{"formula": "Ta2RuN3", "sg": "No. 189", "xc": "r²SCAN", "near-Fermi-level density of states (DOS, window half-width ≈ 0.2 eV) [states/eV per atom]": 0.351}
{"formula": "Al2SeS", "case": "isolated sheet, under an in-plane biaxial strain of -1%", "xc": "HSE06@PBE", "calculated minimum direct band gap [eV]": 3.494}
{"formula": "Na5LiF6", "sg": "No. 12", "xc": "PET-MAD-S 1.6 (machine-learned potential)", "ΔHf [eV per atom]": -2.98}
{"formula": "PbGeSeTe", "sg": "No. 160", "xc": "B3LYP", "calculated VBM–CBM gap [eV]": 1.27}
{"formula": "Ti6AlSiC4", "sg": "No. 187", "case": "(0001) biaxial strain, ε∥ = +3%, ε⊥ = 0", "xc": "PET-OMAD-S (machine-learned potential)", "elastic strain energy [meV/atom]": 26.58, "average in-plane stress (σxx + σyy)/2 (tensile > 0) [GPa]": 11.04}
{"formula": "Cd2SnZnO4", "sg": "No. 6", "xc": "PBE+D3(BJ)", "ΔHf [eV per atom]": -1.14}
{"formula": "W4S7Se", "sg": "No. 156", "case": "+0.5% isotropic strain within the (0001) plane", "xc": "PBE+D3(BJ)", "calculated minimum direct band gap [eV]": 1.315}
{"formula": "CoPtNi6", "sg": "No. 123", "xc": "EAM (force field)", "average volume per atom [Å³/atom]": 11.2}
{"formula": "tetragonal SiS2", "sg": "No. 122", "case": "+0.8% isotropic strain within the (001) plane", "xc": "GW (G₀W₀@PBE)", "calculated minimum direct band gap [eV]": 4.778}
{"formula": "Ni", "sg": "Im-3m", "case": "at 5 GPa", "xc": "MEAM (force field)", "average volume per atom [Å³/atom]": 10.6, "experiment": "Ni (Fm-3m) at ambient pressure: volume = 10.94 Å³/atom (diffraction)"}
{"formula": "L10 PtFe", "sg": "No. 123", "xc": "PBEsol", "average volume per atom [Å³/atom]": 13.6, "experiment": "volume = 13.70 Å³/atom (diffraction)"}
{"formula": "TiV2Co6Ni3", "sg": "No. 166", "xc": "PBE", "maximum spin magnetic moment on a single atom [μ_B]": 0.730}
{"formula": "Li8ZrO6", "sg": "R-3", "case": "at 9 GPa", "xc": "SCAN", "direction-averaged hole mass mh (harmonic mean) [m0]": 1.596}
{"formula": "CoCuAl6", "sg": "No. 187", "case": "under an applied pressure of 2.5 GPa", "xc": "PBEsol", "average volume per atom [Å³/atom]": 14.2}
{"formula": "NbTaO4", "sg": "Cmmm", "case": "at 2 GPa", "xc": "RPBE", "near-Fermi-level density of states (DOS, window half-width ≈ 0.2 eV) [states/eV per atom]": 0.515}
{"formula": "K2FeGe2O6", "sg": "C2221", "xc": "PBE+U", "maximum spin magnetic moment on a single atom [μ_B]": 3.710}
{"formula": "fluorite-type NbH2", "sg": "Fm-3m", "xc": "LDA", "B0 [GPa]": 200}
{"formula": "MgZnSSe", "sg": "No. 25", "case": "ε_[001] = +1%, uniaxial", "xc": "PBE", "remark": "without LO-TO splitting", "ω_max(Γ) [1/cm]": 328}
{"formula": "fluorite-type PtGa2", "sg": "No. 225", "xc": "PBE", "B0 [GPa]": 110}
{"formula": "Bi3SbSe6", "sg": "No. 160", "xc": "PET-MAD-S 1.6+D3(BJ) (machine-learned potential)", "wavenumber of the lowest-lying optical phonon at the Brillouin zone centre (negative if imaginary) [1/cm]": 18.49}
{"formula": "BaSrZrHfO6", "sg": "Pmmm", "xc": "MACE-MPA-0 (machine-learned potential)", "ΔHf [eV per atom]": -3.44}
{"formula": "AgCuAl3", "sg": "No. 8", "case": "ε_[100] = +2.4%, uniaxial", "xc": "EAM (force field)", "remark": "doubtful: it relaxed to a cell whose proportions differ from the given one's by over 8%", "average volume per atom [Å³/atom]": 16.0}
{"formula": "KScHf2O6", "sg": "No. 38", "xc": "PBEsol", "direction-averaged hole mass mh (harmonic mean) [m0]": 1.759}
{"formula": "SC16 AlAs", "xc": "PET-OMat-S (machine-learned potential)", "average volume per atom [Å³/atom]": 21.6, "experiment": "AlAs (F-43m): volume = 22.67 Å³/atom (diffraction)"}
{"formula": "Ge3As4", "sg": "I-43d", "case": "-1.6% biaxial strain in the (001) plane", "xc": "PBEsol", "elastic strain energy [meV/atom]": -0.222, "average in-plane stress (σxx + σyy)/2 (tensile > 0) [GPa]": -0.103}
{"formula": "NaCa2Nb3O10", "sg": "No. 123", "xc": "PBE", "wavenumber of the lowest-lying optical phonon at the Brillouin zone centre (negative if imaginary) [1/cm]": -136.7}
{"formula": "ZrTa3Si4", "sg": "No. 25", "xc": "PET-OMat-S (machine-learned potential)", "ΔHf [eV per atom]": -0.31}
{"formula": "LuRe6Sn6", "sg": "No. 191", "xc": "PET-OMat-S (machine-learned potential)", "average volume per atom [Å³/atom]": 19.1}
{"formula": "monoclinic MgWO4", "case": "+0.8% isotropic strain within the (100) plane", "xc": "PBEsol", "effective mass of electrons [m0]": 2.32}
{"formula": "Si3GeAs4SeO", "sg": "No. 1", "xc": "LDA", "remark": "doubtful", "direction-averaged hole mass mh (harmonic mean) [m0]": 0.274}
{"formula": "FeZn4O5", "sg": "No. 1", "xc": "PBE+U", "maximum spin magnetic moment on a single atom [μ_B]": 3.720}
{"formula": "CuGaO2", "sg": "No. 160", "xc": "WC", "average volume per atom [Å³/atom]": 12.0, "experiment": "CuGaO2 (R-3m): volume = 11.32 Å³/atom (diffraction)"}